Simulation summary

VASP (PBEsol with hybrid band edges) gives cadmium-doped GaAs with a dopant concentration of 10^18.2 cm⁻³, grown at 800 °C and anion share 0.3 a decimal logarithm of the hole number density per cubic centimetre of 18.09, a log₁₀ of the charge carried by compensating defects in e per cm³ of 13.39 and a dopant supersaturation of -0.114 eV.

r²SCAN+rVV10 predicts that lithium hexafluorostannate [P-31m] has a magnetic moment of 0.00 Bohr magnetons per atom.

r²SCAN+rVV10 gives the (001) surface of Ag2PdO2 [Immm] a surface formation energy of 0.71 J/m^2.

r2SCAN predicts that Ta2Pt [P4/nmm] has a crystal density of 17.98 g/cm³, a cohesive energy (E_coh) of 7.67 eV/atom and a N(E_F) of 0.78 per eV per atom.

r2SCAN gives α-LiSiON a crystal density of 2.76 g/cm³, a ΔE vs. competing phases of -15 meV/atom and a cohesive energy (E_coh) of 5.51 eV/atom.

r²SCAN+rVV10 predicts that Tl2Cu2SiSe4 [Ibam] has a volume of 23.1 Å³ per atom.

r²SCAN+U ΔSCF predicts that K4Ca(CN2)3 [Im-3m] has a ΔE_Stokes(Eu²⁺) of 0.28 eV.

r2SCAN predicts that Si: silicon with 5 H added, structure dc1624 has an energy relative to the starting structure of -1.35 eV.

HSE06 predicts that Ba2BiInSe5 [Cmc2_1] has a theoretical minimum direct band gap of 2.09 eV.

r2SCAN gives SrCdGeS4 [Ama2] a magnetic moment of 0.00 Bohr magnetons per atom.

r2SCAN gives SrPd3 [Pm-3m] a bulk modulus K of 93 GPa.

r2SCAN gives GdNi3 [R-3m] a magnetic moment of 1.64 Bohr magnetons per atom. In experiments on it, the saturation moment per atom is 1.637 μB.